Computed values

DD-r2SCANH predicts that ZnAlBO4 (I-4) (+0.8% biaxial strain in the (001) plane) has a theoretical band gap of 7.99 eV. hybrid DFT (HSE06) gives SrNi2Zn2 (Fmmm) a theoretical band gap of 0.00 eV. HSE12s gives CdHg4Zn3Te8 (P3m1) a theoretical band gap of 0.69 eV. DD-r2SCANH predicts that strontium carbonate (R3m) has a theoretical band gap of 8.24 eV. optB88-vdW predicts that CuAu2AsS4 (I-42m) (on the lattice of CuAu2AsSe4) has a theoretical band gap of 0.00 eV. hybrid DFT (HSE06) predicts that RbLiI2O6 (Pm) has a theoretical band gap of 4.82 eV. DFT (LDA) predicts that Pt3TeS2Se3 (Cm) (under uniaxial strain of -3% in the [010] direction, other dimensions fixed) has a theoretical band gap of 0.00 eV. r2SCAN+SOC gives V3W2 (Fmmm) a theoretical band gap of 0.00 eV. DFT (r2SCAN) gives In5GaAsPSb4 (Cm) (-0.5% uniaxial strain along [100]) a theoretical band gap of 0.00 eV. DD-RSH-CAM predicts that Ag2CdGeS4 (I-4) (under biaxial strain of +0.75% in the (001) plane) has a theoretical band gap of 2.46 eV. In experiments on unstrained Ag2CdGeS4 (Pna21), the optical gap is 2.32 eV (at an unstated temperature, by diffuse reflectance spectroscopy). DFT (r2SCAN) predicts that Na2HgSnSe4 (I-4) has a theoretical band gap of 1.50 eV. hybrid DFT (HSE06) predicts that Ba2SrCu3O6 (C2/m) (under biaxial strain of +0.8% in the (100) plane) has a theoretical band gap of 0.00 eV. DFT (LDA) predicts that Nb3AsP2 (Fdd2) has a theoretical band gap of 0.00 eV. PBEsol+DMFT predicts that eta-manganese(II) nitride (under biaxial strain of +1.5% in the (001) plane) has a theoretical band gap of 0.00 eV. DFT (r2SCAN) gives NaCl-type cadmium sulfide (under biaxial strain of +1% in the (111) plane) a theoretical band gap of 0.70 eV. When unstrained CdS (phase not stated) is measured, the band gap is 2.5 eV (macroscopic crystal). hybrid DFT (HSE06) predicts that CsRbTe (P4/nmm) (under biaxial strain of +1.5% in the (001) plane) has a theoretical band gap of 2.56 eV. HSE12s+SOC gives HfCoZn (Cmcm) a theoretical band gap of 0.00 eV. AM05 gives scandium digermanide (Cmcm) (under biaxial strain of +2% in the (001) plane) a theoretical band gap of 0.00 eV. Measurements on unstrained ScGe2 (Cmcm) find a band gap of 0 eV (a metal, no gap). DFT (PBEsol) gives MgZn3S2Te2 (C2) a theoretical band gap of 1.63 eV. PBE0+SOC predicts that magnesium selenate (I-4) (under biaxial strain of -0.75% in the (001) plane) has a theoretical band gap of 7.06 eV. HSE12 predicts that Ge3TeSe8 (R-3m) (lattice parameters set to Sn3TeSe8 values) has a theoretical band gap of 0.00 eV. hybrid DFT (HSE06) gives CsAgOsO4 (I-4) (lattice parameters set to CsNaOsO4 values) a theoretical band gap of 2.01 eV. r2SCAN0 predicts that Cd4SSe2Te (Pmm2) has a theoretical band gap of 2.30 eV. DFT (r2SCAN) gives AgTlTe (P-6m2) a theoretical band gap of 0.00 eV.